Compound, Symmetry, System, lab value, Theory, Calculated Eg [eV]
orthorhombic LaAlO3, Imma, -, LaAlO3 (amorphous): band gap 5.6 eV, HSE06@PBE, 5.49
brannerite-type CdV2O6, C2/m, +3% biaxial strain in the (010) plane, -, AM05, 2.37
orthorhombic LaTaN2O, Fmmm, -, "LaTaN2O (phase not stated): optical gap 2.0 eV (powder, diffuse reflectance onset)", AM05, 0.63
monoclinic ScGaO3, C2/m, -, -, r2SCAN, 4.19
NiAs-type TiS, -, -0.5% axial strain in the [0001] direction, -, LDA, 0.00
Si2N2O, Cmc21, -, -, HSE06@PBE, 6.40
InGaSeTe, P-6m2, at 1 GPa, -, PBEsol+D3, 0.00
rhombohedral Zr5SiN8, R-3m, -, -, HSE06@PBE, 2.01
monoclinic Cs5RbBr6, P2/m, -, -, vdW-DF-cx, 4.23
t-HfO2, -, -, HfO2 (phase not stated): band gap 5.68 eV (approximate value), LDA, 4.54
hexagonal Sr5As3H, P63/mcm, -, -, HSE06@PBE, 1.33
trigonal W2SeTe3, P3m1, -, -, GW (G₀W₀@PBE), 1.01
cubic Ga4SbP3, P-43m, -, -, SCAN, 0.68
ReO3-type WO3, -, under biaxial strain of +3% in the (001) plane, "unstrained WO3 (phase not stated): band gap 2.7 eV (indirect, approximate)", PBE0@PBE, 2.60
monoclinic Sn4Ge9Si3, Cm, -, -, TPSS, 0.00
hexagonal CrSi2, P6422, -1.2% axial strain in the [0001] direction, unstrained CrSi2 (P6222): band gap 0.35 eV, PBEsol, 0.32
In2ClBr, Amm2, -, -, PBEsol, 0.65
monoclinic SnGeSb2Te5, Cm, -, -, r2SCAN, 0.00
tetragonal Li2LuCl5, I4/m, -1.5% axial strain in the [110] direction, -, HSE06@PBE, 6.37
orthorhombic HgO, -, -, band gap 1.9 eV (montroydite), HSE06, 2.25
monoclinic Cd4SSe2Te, Pm, -, -, HSEsol, 1.23
ScTaO4, P-4m2, -, -, PW91, 2.56
hexagonal Co2Cu3Al3, P-6m2, -, -, PBEsol, 0.00
tetragonal PbSnO2, P4mm, -, -, PBE, 0.67